DFT results

compound	symmetry	system	method	remark	result	experimental value
NiAs-type NiTe	-	-	DFT-r2SCAN	-	300 K lattice-scattering resistivity in the basal plane 22.15 μΩ cm; phonon-induced electrical resistivity in the c direction at 300 K 15.50 μΩ cm; λ<sub>ep</sub> 0.529; electronic mean free path at T = 300 K 5.302 nm	-
Al<sub>2</sub>Si<sub>2</sub>Y	P-3m1	-	DFT-r2SCAN	-	300 K lattice-scattering resistivity in the basal plane 10.59 μΩ cm; phonon-induced electrical resistivity in the c direction at 300 K 114.5 μΩ cm; λ<sub>ep</sub> 0.275	-
MoP<sub>3</sub>TaV	P3m1	constrained to the TaNbMoP<sub>3</sub> lattice	DFT-PBEsol	-	300 K lattice-scattering resistivity in the basal plane 26.10 μΩ cm; phonon-induced electrical resistivity in the c direction at 300 K 32.60 μΩ cm; λ<sub>ep</sub> 0.254; electronic mean free path at T = 300 K 7.349 nm	-
C<sub>2</sub>TaTi	P4/mmm	-	DFT-PBEsol	-	300 K lattice-scattering resistivity in the basal plane 13.93 μΩ cm; phonon-induced electrical resistivity in the c direction at 300 K 12.89 μΩ cm; λ<sub>ep</sub> 0.474; electronic mean free path at T = 300 K 7.202 nm	-
MoTa	P4/nmm	constrained to the WMo lattice	DFT-r2SCAN	-	300 K lattice-scattering resistivity in the basal plane 4.374 μΩ cm; phonon-induced electrical resistivity in the c direction at 300 K 4.938 μΩ cm; λ<sub>ep</sub> 0.272; electronic mean free path at T = 300 K 16.32 nm	-
D022 Al<sub>3</sub>Hf	-	-	DFT-PBEsol	-	300 K lattice-scattering resistivity in the basal plane 9.659 μΩ cm; λ<sub>ep</sub> 0.203; electronic mean free path at T = 300 K 16.25 nm	-
AlB2-type B<sub>2</sub>Y	-	-	DFT-r2SCAN	-	300 K lattice-scattering resistivity in the basal plane 14.18 μΩ cm; phonon-induced electrical resistivity in the c direction at 300 K 15.69 μΩ cm; λ<sub>ep</sub> 0.415; electronic mean free path at T = 300 K 9.732 nm	resistivity = 39 μΩ cm (single crystal, in the basal plane, 293 K), resistivity = 39 μΩ cm (298 K)
V	Im-3m	(001) in-plane biaxial strain of +0.5%	DFT-r2SCAN	doubtful	300 K lattice-scattering resistivity in the basal plane 30.52 μΩ cm; phonon-induced electrical resistivity in the c direction at 300 K 30.19 μΩ cm; λ<sub>ep</sub> 1.852; electronic mean free path at T = 300 K 1.341 nm	unstrained V (Im-3m): electron–phonon coupling constant = 0.6 (empirical, from tunnelling or Tc measurements); unstrained V (bcc, Im-3m): resistivity = 20 μΩ cm (298 K), resistivity = 19.6 μΩ cm (293 K)
trigonal BaSi<sub>2</sub>	-	-	DFT-PBEsol	-	300 K lattice-scattering resistivity in the basal plane 22.74 μΩ cm; phonon-induced electrical resistivity in the c direction at 300 K 41.22 μΩ cm; λ<sub>ep</sub> 0.404; electronic mean free path at T = 300 K 8.206 nm	-
N<sub>3</sub>Sn	R-3m	-	DFT-PBEsol	doubtful	300 K lattice-scattering resistivity in the basal plane 105.9 μΩ cm; phonon-induced electrical resistivity in the c direction at 300 K 37.55 μΩ cm; λ<sub>ep</sub> 0.702; electronic mean free path at T = 300 K 22.41 nm	-
MoN<sub>3</sub>Ta<sub>2</sub>	P-6m2	-	DFT-PBEsol	doubtful	300 K lattice-scattering resistivity in the basal plane 68.79 μΩ cm; phonon-induced electrical resistivity in the c direction at 300 K 91.43 μΩ cm; λ<sub>ep</sub> 2.022; electronic mean free path at T = 300 K 3.158 nm	-
ZrHfC2	P4/mmm	-	DFT-r2SCAN	-	300 K lattice-scattering resistivity in the basal plane 16.82 μΩ cm; phonon-induced electrical resistivity in the c direction at 300 K 15.34 μΩ cm; λ<sub>ep</sub> 0.183; electronic mean free path at T = 300 K 23.17 nm	-
C<sub>2</sub>TaZr	P4/mmm	1/1 SL	DFT-r2SCAN	-	300 K lattice-scattering resistivity in the basal plane 22.82 μΩ cm; phonon-induced electrical resistivity in the c direction at 300 K 16.71 μΩ cm; λ<sub>ep</sub> 0.722; electronic mean free path at T = 300 K 5.441 nm	-
fcc La	-	(001) in-plane biaxial strain of +1%	DFT-PBEsol	doubtful	300 K lattice-scattering resistivity in the basal plane 92.00 μΩ cm; phonon-induced electrical resistivity in the c direction at 300 K 92.49 μΩ cm; λ<sub>ep</sub> 3.105; electronic mean free path at T = 300 K 0.853 nm	unstrained La (fcc, Fm-3m): resistivity = 65 μΩ cm (273.15 K, ideal resistivity, impurity part subtracted); unstrained La (α, P63/mmc): electron–phonon coupling constant = 0.76
AlB2-type B<sub>2</sub>Ta	-	-	DFT-r2SCAN	-	300 K lattice-scattering resistivity in the basal plane 11.72 μΩ cm; phonon-induced electrical resistivity in the c direction at 300 K 11.74 μΩ cm; λ<sub>ep</sub> 1.115; electronic mean free path at T = 300 K 5.560 nm	resistivity = 14 μΩ cm, resistivity = 14 μΩ cm (298 K, probably sintered sample)
NaAlSi	P4/nmm	+1% biaxial strain in the (001) plane	DFT-PBEsol	doubtful	300 K lattice-scattering resistivity in the basal plane 62.25 μΩ cm; phonon-induced electrical resistivity in the c direction at 300 K 1889 μΩ cm; λ<sub>ep</sub> 0.361; electronic mean free path at T = 300 K 6.811 nm	unstrained NaAlSi (tetragonal anti-PbFCl type, P4/nmm): resistivity = 1660 μΩ cm (in the basal plane, 300 K, electrical transport), resistivity = 19700 μΩ cm (along c, 300 K, electrical transport)
ordered Zr<sub>0.5</sub>Ti<sub>0.5</sub>C	P4/nmm	2/2 SL	DFT-PBEsol	-	300 K lattice-scattering resistivity in the basal plane 24.30 μΩ cm; phonon-induced electrical resistivity in the c direction at 300 K 20.25 μΩ cm; λ<sub>ep</sub> 0.209; electronic mean free path at T = 300 K 16.88 nm	-
IrLaSi<sub>3</sub>	I4mm	(001) in-plane biaxial strain of +1%	DFT-PBEsol	-	300 K lattice-scattering resistivity in the basal plane 26.84 μΩ cm; phonon-induced electrical resistivity in the c direction at 300 K 25.47 μΩ cm; λ<sub>ep</sub> 0.395; electronic mean free path at T = 300 K 7.762 nm	unstrained IrLaSi3 (I4mm): electron–phonon coupling constant = 0.41 (by McMillan's formula)
AlRu<sub>2</sub>Ti	P4/mmm	-	DFT-PBEsol	-	300 K lattice-scattering resistivity in the basal plane 13.13 μΩ cm; phonon-induced electrical resistivity in the c direction at 300 K 20.86 μΩ cm; λ<sub>ep</sub> 0.396; electronic mean free path at T = 300 K 8.044 nm	-
hcp Zn	P6<sub>3</sub>/mmc	-	DFT-PBEsol	-	300 K lattice-scattering resistivity in the basal plane 5.464 μΩ cm; phonon-induced electrical resistivity in the c direction at 300 K 6.050 μΩ cm; λ<sub>ep</sub> 0.427; electronic mean free path at T = 300 K 17.88 nm	resistivity = 5.8 μΩ cm (hexagonal, single crystal, in the basal plane), resistivity = 6 μΩ cm (along c, heading says room temperature, text says near 0 C), electron–phonon coupling constant = 0.38 (hcp)
Os	P63/mmc	-	DFT-PBEsol	-	300 K lattice-scattering resistivity in the basal plane 8.053 μΩ cm; phonon-induced electrical resistivity in the c direction at 300 K 5.391 μΩ cm; λ<sub>ep</sub> 0.412; electronic mean free path at T = 300 K 8.679 nm	resistivity = 8.1 μΩ cm (polycrystal, 273 K, handbook value), electron–phonon coupling constant = 0.382 (by McMillan's formula, from measured Tc and Debye temperature, Coulomb pseudopotential 0.122, McMillan equation)
D022 NbAl3	I4/mmm	-	DFT-PBEsol	doubtful	300 K lattice-scattering resistivity in the basal plane 22.32 μΩ cm; phonon-induced electrical resistivity in the c direction at 300 K 19.33 μΩ cm; λ<sub>ep</sub> 0.066; electronic mean free path at T = 300 K 43.74 nm	-
PTa	P-6m2	constrained to the MoP lattice	DFT-PBEsol	-	300 K lattice-scattering resistivity in the basal plane 19.75 μΩ cm; phonon-induced electrical resistivity in the c direction at 300 K 9.162 μΩ cm; λ<sub>ep</sub> 0.082; electronic mean free path at T = 300 K 29.12 nm	unstrained PTa (I41md): resistivity = 77.98 μΩ cm (single crystal, in the basal plane, 300 K, dc transport in a PPMS)
B11 AgTi	-	-	DFT-PBEsol	-	300 K lattice-scattering resistivity in the basal plane 8.811 μΩ cm; phonon-induced electrical resistivity in the c direction at 300 K 14.46 μΩ cm; electronic mean free path at T = 300 K 19.79 nm	-
CNNbTi	R3m	-	DFT-r2SCAN	-	300 K lattice-scattering resistivity in the basal plane 19.66 μΩ cm; phonon-induced electrical resistivity in the c direction at 300 K 33.80 μΩ cm; λ<sub>ep</sub> 0.734; electronic mean free path at T = 300 K 3.838 nm	-
LaPt2B2C	I4/mmm	-	DFT-PBEsol	-	300 K lattice-scattering resistivity in the basal plane 28.15 μΩ cm; phonon-induced electrical resistivity in the c direction at 300 K 25.28 μΩ cm; λ<sub>ep</sub> 0.696; electronic mean free path at T = 300 K 5.681 nm	-
Pt2Si	I4/mmm	at 2 GPa	DFT-PBEsol	-	300 K lattice-scattering resistivity in the basal plane 4.593 μΩ cm; phonon-induced electrical resistivity in the c direction at 300 K 3.423 μΩ cm; λ<sub>ep</sub> 0.263; electronic mean free path at T = 300 K 36.84 nm	Pt2Si (I4/mmm): resistivity = 35.2 μΩ cm (film, 295 K, four-point probe)
TaVW<sub>2</sub>	P4/mmm	constrained to the TaNbW<sub>2</sub> lattice	DFT-PBEsol	-	300 K lattice-scattering resistivity in the basal plane 9.511 μΩ cm; phonon-induced electrical resistivity in the c direction at 300 K 9.580 μΩ cm; λ<sub>ep</sub> 0.531; electronic mean free path at T = 300 K 7.768 nm	-
CN<sub>2</sub>NbTa<sub>2</sub>	P3m1	-	DFT-r2SCAN	-	300 K lattice-scattering resistivity in the basal plane 15.16 μΩ cm; phonon-induced electrical resistivity in the c direction at 300 K 175.6 μΩ cm; λ<sub>ep</sub> 0.306; electronic mean free path at T = 300 K 6.668 nm	-
shandite-type Ni<sub>3</sub>S<sub>2</sub>Sn<sub>2</sub>	R-3m	under 2.5 GPa	DFT-PBEsol	-	300 K lattice-scattering resistivity in the basal plane 29.95 μΩ cm; phonon-induced electrical resistivity in the c direction at 300 K 67.67 μΩ cm; λ<sub>ep</sub> 0.371; electronic mean free path at T = 300 K 6.231 nm	Ni3S2Sn2 (R-3m) at ambient pressure: resistivity = 40 μΩ cm (polycrystal, 98% dense, 300 K, Linseis LSR3-800)
rock-salt SSc	Fm-3m	(111) in-plane biaxial strain of +2%	DFT-PBEsol	doubtful	300 K lattice-scattering resistivity in the basal plane 33.38 μΩ cm	unstrained SSc (Fm-3m): resistivity = 20 μΩ cm (300 K)
hexagonal PdTe	-	uniaxial strain ε = -3.6% along [0001]	DFT-PBEsol	-	300 K lattice-scattering resistivity in the basal plane 22.32 μΩ cm; phonon-induced electrical resistivity in the c direction at 300 K 15.96 μΩ cm; λ<sub>ep</sub> 0.669; electronic mean free path at T = 300 K 5.486 nm	unstrained PdTe (NiAs-type hexagonal, P63/mmc): resistivity = 61.7 μΩ cm (single crystal, 300 K, four-probe resistivity); unstrained PdTe (P63/mmc): electron–phonon coupling constant = 0.7 (polycrystal, by McMillan's formula, McMillan formula from Tc and a Debye temperature of 200 K)